Computed values

Ti6NiS2 (space group P-62m) was studied in MS2, where its DOS within ~0.2 eV of EF equals 0.510 states/eV per atom.
trigonal Ni-Cu-Al compound Ni3CuAl2 (space group #156) (-1.2% biaxial strain in the (11-20) plane) was studied in MS-PBEl, where its DOS within ~0.2 eV of EF equals 0.671 states/eV per atom.
Within r2SCAN, monoclinic zirconium cobalt tin antimonide Zr8Co4SnSb3 (space group #8) is found to have a DOS within ~0.4 eV of EF of 0.730 states/eV per atom.
Within HSE06, hexagonal strontium aluminum phosphide SrAl2P2 (space group #194) is found to have a computed lowest direct bandgap of 2.056 eV.
Within WC, cubic yttrium titanium fluoride YTiF6 (space group #225) is found to have a net magnetization of 0.12 μ_B/atom.
Within PBEsol, orthorhombic barium strontium lead fluoride BaSrPbF6 (space group #44) (+2% uniaxial strain along [100]) is found to have a volume of 17.6 Å³ per atom.
monoclinic GeH3BCl5PPb (space group #11) (at 1 GPa) was studied in HSE06+D3(BJ), where its CBM effective mass equals 1.02 m_0.
orthorhombic Mg4La4BiP3O2 (space group #38) was studied in MACE-MPA-0 (machine-learned potential), where its volume equals 20.7 Å³ per atom.
Within vdW-DF2, MoCo3 (space group P4/mmm) is found to have a volume of 12.8 Å³ per atom. As measured, MoCo3 (P63/mmc) has a volume of 11.69 Å³/atom (diffraction).
rhombohedral BeCd3S2Te2 (space group #160) was studied in HISS, where its volume equals 26.6 Å³ per atom.
Within PET-OMAD-S (machine-learned potential), tetragonal La-Pd-Al compound LaPd2Al2 (space group #129) (+0.5% biaxial strain in the (001) plane) (remark: without LO-TO splitting) is found to have a maximum zone-center phonon frequency (no LO-TO splitting) of 294 cm⁻¹.
Within N12-SX, hexagonal LiICl2 (space group #194) is found to have a computed lowest direct bandgap of 2.148 eV, a directional harmonic mean hole mass ⟨1/mh*⟩⁻¹ of 0.959 m_0 and a median of the optical transition energies of 9.192 eV.
Within r2SCAN, tetragonal mercury sulfide HgS (space group #136) is found to have a computed electronic band gap of 0.00 eV. As measured, HgS (red HgS, P3121) has a band gap of 2.1 eV.
rhombohedral bismuth phosphide BiP (space group #166) (at 0.5 GPa) was studied in PBEsol, where its mass density equals 7.998 g/cm3, its average nearest-neighbor distance equals 2.704 Å and its smallest separation between any bismuth atom and another atom equals 2.704 Å.
Within SevenNet-l3i5 (machine-learned potential), rhombohedral Au-Cu compound Au2Cu3 (space group #166) is found to have a bulk elastic modulus of 137 GPa.
triclinic La3In3Se2S4 (space group #1) was studied in PET-OMAD-S (machine-learned potential), where its formation energy from the elements equals -1.31 eV atom⁻¹.
rhombohedral Cd-Zn-Ga compound Cd2Zn3Ga3 (space group #155) was studied in r2SCAN, where its lattice parameter a equals 7.234 Å, its lattice constant c equals 9.460 Å, its mass density equals 7.322 g/cm3, its average nearest-neighbor distance equals 2.690 Å, its shortest Ga–neighbor distance in the first coordination shell equals 2.620 Å and its distance from Ga to its farthest first-shell neighbor equals 3.347 Å.
ThTlAuSe3 (space group Cmcm) was studied in r2SCAN, where its volume equals 28.3 Å³ per atom.
Within r2SCAN+SOC, orthorhombic Mo-Cu compound Mo4Cu3 (space group #69) (remark: doubtful: it includes the strain energy of another functional's geometry) is found to have a formation energy from the elements of 0.24 eV atom⁻¹.
Within HSE06, monoclinic B2SbAs (space group #8) (Cm order with 44% unlike pairs) is found to have a formation energy from the elements of 0.16 eV atom⁻¹.
trigonal tin cadmium bromide Sn2CdBr6 (space group #162) was studied in HSE06 (remark: doubtful: it includes the strain energy of another functional's geometry), where its formation energy from the elements equals -0.89 eV atom⁻¹.
Within PBEsol, monoclinic BaCu2InSe3S (space group #8) (-3% uniaxial strain along [010]) is found to have a computed electronic band gap of 0.00 eV.
tetragonal sodium bismuth tin oxide NaBiSn2O6 (space group #123) was studied in SevenNet-l3i5+D3(BJ) (machine-learned potential), where its second-order elastic constant C44 equals 58.44 GPa, its ν (Hill average) equals 0.297, its speed of sound (longitudinal, polycrystalline) equals 5.927 km/s, its aggregate shear-wave velocity VS equals 3.184 km/s and its Debye temperature from elastic wave velocities equals 447.1 K.
Within PBEsol, Li2InBS4 (space group I-4) is found to have a lattice parameter a of 5.525 Å, a lattice constant c of 9.741 Å, a mass density of 2.991 g/cm3 and an average nearest-neighbor distance of 2.127 Å.